Simulation summary

TaTiC2 (No. 59) was studied in MACE-MPA-0 (machine-learned potential), where its ΔH_f equals -0.8 eV/atom.

YScAl4 (F-43m) was studied in PBEsol, where its unit-cell edge length a equals 7.674 Å, its mass per unit volume equals 3.553 g/cc and its average nearest-neighbor distance equals 2.867 Å.

KRhF6 (No. 148) (at 5 GPa) was studied in r2SCAN, where its highest spin magnetic moment among all atomic sites equals 1.095 Bohr magnetons.

Within PBEsol, TaB (tantalum monoboride) (No. 63) is found to have an aggregate shear-wave velocity V_S of 3.986 km s⁻¹ and a Debye temperature from elastic constants of 586.9 K.

Within PBEsol, Ta2NbSi2 (No. 127) is found to have an average volume per atom of 16 Å³/atom.

Within PBEsol, HfMnAu4 (No. 12) is found to have an electronic density of states near the Fermi level (within about 0.2 eV) of 0.379 states/eV per atom, a spin polarization around the Fermi energy of 32.20 %, a VRH shear modulus G of 49.36 GPa, an E_Hill of 134.2 GPa, a highest spin magnetic moment among all atomic sites of 4.018 Bohr magnetons and a ν_VRH of 0.359.

CsAuAlF6 (No. 5) was studied in PBEsol+D3 (remark: doubtful: it includes the strain energy of another functional's geometry), where its ΔH_f equals -2.4 eV/atom.

Within MS2, Ti2AlCu (P4/mmm) (on the lattice of Ti2AlAg) is found to have a calculated bandgap of 0.0 eV.

Li2YInSeS3 (Pm) was studied in PBEsol, where its incompressibility equals 50 GPa.

L21 NbRu2Al (+1.5% uniaxial strain along [111]) was studied in r2SCAN+rVV10, where its electronic density of states near the Fermi level (within about 0.2 eV) equals 0.045 states/eV per atom, its energy relative to the unstrained structure equals 3.142 meV atom⁻¹ and its tension-positive uniaxial stress equals 4.809 GPa.

Measurements on ZnGeAs2 (I-42d) find a volume of 22.40 Å³/atom (diffraction). Within r2SCAN, chalcopyrite zinc germanium diarsenide is found to have an average volume per atom of 23 Å³/atom.

Cu2Sc2STe3 (C2) (+1.5% biaxial strain in the (100) plane) was studied in r2SCAN, where its average volume per atom equals 24 Å³/atom.

Rh3Al5 (Cmm2) (on the lattice of Ag3Al5) was studied in HSE06, where its electronic density of states near the Fermi level (within about 0.2 eV) equals 0.369 states/eV per atom.

Within r2SCAN, Nb2Ni3Co (R-3m) is found to have an electronic density of states near the Fermi level (within about 0.2 eV) of 1.480 states/eV per atom.

Within r2SCAN, Bi5SbWO12 (No. 1) (+4.5% biaxial strain in the (010) plane, other dimensions held) is found to have an energy relative to the unstrained structure of 20.66 meV atom⁻¹ and an average in-plane stress (tensile positive) of 3.848 GPa.

When unstrained NaNbO3 (Pbcm) is measured, the smallest direct gap is 4.45 eV (295 K, spectroscopic ellipsometry). Within PBE0, ilmenite-type NaNbO3 (R-3) (-2% biaxial strain in the (0001) plane) is found to have a calculated direct gap E_g,dir of 6.526 eV.

Within LDA, SnO (tin(II) oxide) (No. 31) (remark: doubtful: it relaxed to a cell whose proportions differ from the given one's by over 8%; without LO-TO splitting) is found to have a highest phonon wavenumber at q = 0 (without LO–TO splitting) of 484 cm⁻¹.

InGa2B2As5 (No. 160) (at 1.5 GPa) was studied in HISS+SOC, where its average volume per atom equals 19 Å³/atom.

Within PBEsol, RhNiAl2 (No. 51) is found to have an electronic density of states near the Fermi level (within about 0.2 eV) of 0.424 states/eV per atom, a VRH shear modulus G of 66.57 GPa, an E_Hill of 178.9 GPa, a relative energy E_rel (reference: P4/mmm structure) of 2.22 meV atom⁻¹, a ν_VRH of 0.344 and a longitudinal sound velocity v_l (polycrystalline) of 6.248 km s⁻¹.

CoNiRu4 (No. 123) was studied in MACE-MPA-0 (machine-learned potential), where its elastic modulus C44 equals 167.7 GPa, its ν_VRH equals 0.260, its longitudinal sound velocity v_l (polycrystalline) equals 6.322 km s⁻¹, its aggregate shear-wave velocity V_S equals 3.602 km s⁻¹ and its Debye temperature from elastic constants equals 505.7 K.

When unstrained CdSe (sphalerite, F-43m) is measured, the band gap is 1.7 eV (300 K, direct). Within WC+SOC, cubic cadmium(II) selenide (No. 216) (+3% uniaxial strain along [110]) is found to have a calculated bandgap of 0.2 eV.

Nb2RuNiSn2 (No. 122) was studied in HSE06, where its calculated bandgap equals 0.6 eV.

Zr2Ni4ZnAl (No. 164) was studied in PBEsol, where its ΔH_f equals -0.5 eV/atom.

Within RPA@r2SCAN, Al2C (No. 194) is found to have a ΔH_f of -0.2 eV/atom.